DFT results

Q: What does MACE-MPA-0 (machine-learned potential) give for HfSn3Zr4N2 (Fmmm)?
A: The volume is 20 Å³/atom.

Q: What does PBEsol give for hexagonal TlYSe₂ (No. 194)?
A: The volume is 28 Å³/atom.

Task: estimate the PBEsol result for monoclinic Cu₂CaSeS (No. 12).
Answer: volume 18 Å³/atom

Task: estimate the r2SCAN+rVV10 result for tetragonal AgLaMg₄ (No. 123).
Answer: volume 23 Å³/atom

Q: What does PET-OMAD-S (machine-learned potential) give for PtZn2Au (P4/mmm)?
A: The volume is 15 Å³/atom.

Task: estimate the PET-OMAD-S (machine-learned potential) result for rhombohedral MgBa₃C₄N₈ (No. 166).
Answer: volume 17 Å³/atom

Task: estimate the SCAN+rVV10 result for tetragonal ordered AlAs₀.₅Sb₀.₅ (No. 115) (+2.4% biaxial strain in the (001) plane).
Answer: volume 26 Å³/atom

Q: What does PBEsol give for half-Heusler IrZrAs?
A: The volume is 19 Å³/atom.

Q: What does MS-PBEl give for rhombohedral GaZn₂Au (No. 160)?
A: The volume is 17 Å³/atom.

Q: What does SevenNet-l3i5 (machine-learned potential) give for CsNbO3 (R3m)?
A: The volume is 16 Å³/atom.
Measurements on CsNbO3 (P21/c) find a volume of 18.67 Å³/atom (diffraction).

Q: What does PBEsol give for tetragonal Ga₂PN (No. 123)?
A: The volume is 13 Å³/atom.

Task: estimate the MS-PBEl result for GaAl2N3 (P-3m1).
Answer: volume 9 Å³/atom